{"formula": "In5As2P2Sb", "sg": "#1", "case": "P1 ordered phase, 67% dissimilar pairs", "xc": "GGA-PBEsol", "V/N [Å³/atom]": 28.0}
{"formula": "TiMoSe4", "sg": "Cm", "xc": "r2SCAN+D3(BJ)", "lattice constant a [Å]": 12.77, "cell parameter along the b axis [Å]": 3.364, "c-axis lattice parameter [Å]": 5.913, "theoretical density [g cm⁻³]": 6.091, "mean nearest-neighbour (NN) spacing [Å]": 2.528, "lattice parameter β (conventional cell) [deg]": 99.40}
{"formula": "BaMgIn3", "sg": "#119", "case": "at 1 GPa", "xc": "r2SCAN meta-GGA", "lattice constant a [Å]": 4.795, "c-axis lattice parameter [Å]": 12.51, "theoretical density [g cm⁻³]": 5.842, "mean nearest-neighbour (NN) spacing [Å]": 3.052, "shortest center-to-vertex distance in the In coordination polyhedron [Å]": 2.850, "maximum first-shell In–neighbour separation r_max [Å]": 2.941}
{"formula": "hexagonal cadmium(II) telluride", "xc": "r2SCANh", "calculated minimum direct band gap [eV]": 1.690, "lab value": "CdTe (P63mc): band gap 1.47 eV (film, UV-Vis absorption)"}
{"formula": "Ir2Co5", "sg": "#166", "case": "+1.5% equibiaxial strain in (0001)", "xc": "GGA-PBEsol", "net magnetization [Bohr magnetons per atom]": 1.25}
{"formula": "EuCl3 (europic chloride)", "sg": "#176", "xc": "r2SCAN meta-GGA", "density of states N(E) averaged over approximately EF ± 0.2 eV [states/eV per atom]": 1.569, "spin polarization ratio near the Fermi energy [%]": 99.16, "largest single-site spin moment (m_max) [Bohr magnetons]": 6.066}
{"formula": "MgAu2CoC", "sg": "#123", "case": "in the MgRh2CoC lattice", "xc": "SevenNet-l3i5 (machine-learned potential)", "compression modulus [GPa]": 363}
{"formula": "Be2Zn2STe3", "sg": "#160", "xc": "HSE06 hybrid DFT", "calculated minimum direct band gap [eV]": 1.697, "VRH shear modulus G [GPa]": 34.48, "modulus of elasticity (Hill average) [GPa]": 86.53, "C11 [GPa]": 108.5, "C12 [GPa]": 33.70, "C13 [GPa]": 30.02}
{"formula": "PbSn2HgSe4", "sg": "#74", "case": "Imma ordered phase, 62% dissimilar pairs", "xc": "HSEsol", "remark": "doubtful", "density of states N(E) averaged over approximately EF ± 0.4 eV [states/eV per atom]": 0.155}
{"formula": "SrV2O5", "sg": "Pmmn", "xc": "HSE06 hybrid DFT", "calculated electronic band gap [eV]": 3.33}
{"formula": "GaSiP", "sg": "#160", "xc": "r2SCAN meta-GGA", "lattice constant a [Å]": 3.842, "c-axis lattice parameter [Å]": 28.46, "theoretical density [g cm⁻³]": 3.526, "mean nearest-neighbour (NN) spacing [Å]": 2.327}
{"formula": "CSe2 (carbon diselenide)", "sg": "#164", "xc": "RPA@r2SCAN", "formation energy from the elements [eV atom⁻¹]": 1.46}